{"formula": "CaTe", "sg": "P6₃/mmc, No. 194", "xc": "vdW-DF-C09", "softest optical mode frequency at q = 0 (negative if unstable) [1/cm]": 91.74}
{"formula": "Pt₂Al₃", "sg": "P-3m1, No. 164", "case": "at 8 GPa", "xc": "DFT (LDA)", "mean atomic volume [A^3/atom]": 15.0}
{"formula": "TaNbMo₂Al₁₂", "sg": "Pmmm, No. 47", "xc": "PET-OMat-S (machine-learned potential)", "mean atomic volume [A^3/atom]": 15.6}
{"formula": "TaSi₂CGe₂", "sg": "P3m1, No. 156", "xc": "PET-OMAD-S (machine-learned potential)", "remark": "without LO-TO splitting", "top zone-centre optical mode [1/cm]": 772}
{"formula": "FeS", "sg": "P6₃/mmc, No. 194", "xc": "DFT (PBEsol)", "mean atomic volume [A^3/atom]": 11.8, "measured": "FeS (P-62c): volume = 15.10 Å³/atom (diffraction)"}
{"formula": "NbAs", "sg": "I4₁md, No. 109", "case": "(001) biaxial strain, ε = +2.4%", "xc": "DFT (PBE)", "softest optical mode frequency at q = 0 (negative if unstable) [1/cm]": 139.7}
{"formula": "SrLu₂Mn₂O₇", "sg": "C2/m, No. 12", "xc": "PBE+U", "cell parameter a [Å]": 5.562, "cell parameter along the b axis [Å]": 19.31, "lattice parameter c [Å]": 5.499, "lattice parameter β (conventional cell) [deg]": 90.00}
{"formula": "GeWO5", "sg": "Amm2", "xc": "PET-OMat-S (machine-learned potential)", "remark": "without LO-TO splitting", "top zone-centre optical mode [1/cm]": 847}
{"formula": "ZrTiNbN₃", "sg": "Imm2, No. 44", "case": "(001) biaxial strain, ε = -0.8%", "xc": "CHGNet 0.3.0 (machine-learned potential)", "E_strained − E_unstrained [meV per atom]": 0.849, "half-trace of the in-plane stress tensor (compression negative) [GPa]": -1.633}
{"formula": "rock-salt NbN", "xc": "DFT (PBEsol)", "formation energy from the elements [eV per atom]": -1.17, "measured": "NbN (phase not stated): formation enthalpy = -56.2 kcal/mol (298 K)"}
{"formula": "Ge₂SiN₄", "sg": "R3m, No. 160", "xc": "DFT (PBEsol)", "calculated electronic band gap [eV]": 1.81}
{"formula": "LiPF₆", "sg": "R-3, No. 148", "case": "(0001) biaxial strain, ε = +1%", "xc": "DFT (PBE)", "cell parameter a [Å]": 5.118, "lattice parameter c [Å]": 12.76, "crystallographic density Dx [g/cm3]": 2.614, "mean distance to the closest neighbouring atom [Å]": 1.689, "shortest P–neighbor distance in the first coordination shell [Å]": 1.633, "longest P–neighbour distance in the first coordination sphere [Å]": 1.633, "measured": "unstrained LiPF6 (R-3): density = 2.84 g/cm³; unstrained LiPF6 (rhombohedral, hexagonal axes, R-3): a = 4.932, c = 12.65 Å"}